| compound | symmetry | system | functional | remark | result | measured |
|---|---|---|---|---|---|---|
| tetragonal MgCuAgSiSe4 | I-4 | - | PBEsol | - | formation energy per atom -0.50 eV/atom | - |
| Ga3AlN4 | R3m | - | HSEsol+SOC | - | calculated band gap E_g 3.54 eV | Al0.25Ga0.75N (alloy): optical gap = 4.2 eV (film, nanostructure, 10 K, approximate absorption edge, waveguide layer in GaN quantum dot heterostructure, photoluminescence excitation) |
| rhombohedral GeSb2Te4 (GST124) | R3m | +3% uniaxial strain parallel to [11-20] | rVV10 | without LO-TO splitting | ω_max(Γ) 167 cm^-1 | GeSb2Te4 (alloy, R-3m): highest zone-centre phonon = 172.5 cm⁻¹ (film, Raman scattering at 633 nm) |
| rhombohedral RuCo2Ni2 | R-3m | +1.6% isotropic strain within the (0001) plane | r2SCAN | - | strain along the (0001) plane normal -0.980 % | - |
| Nb2AlC | R-3m | +3% biaxial strain in the (0001) plane | r2SCAN | - | strain along the (0001) plane normal -2.300 % | - |
| orthorhombic YBi3O4Se2 | Amm2 | -1% isotropic strain within the (001) plane | PBEsol | - | min. optical phonon freq. at Γ (imag. as negative) 72.12 cm^-1; average high-frequency dielectric constant 10.47; direction-averaged n(0) 3.236 | - |
| tetragonal Ti2Pt | I4/mmm | - | PBEsol | - | mean atomic volume 15.5 A^3/atom | - |
| tetragonal Pd3Au | I4/mmm | - | MACE-MPA-0 (machine-learned potential) | - | formation energy per atom -0.05 eV/atom | - |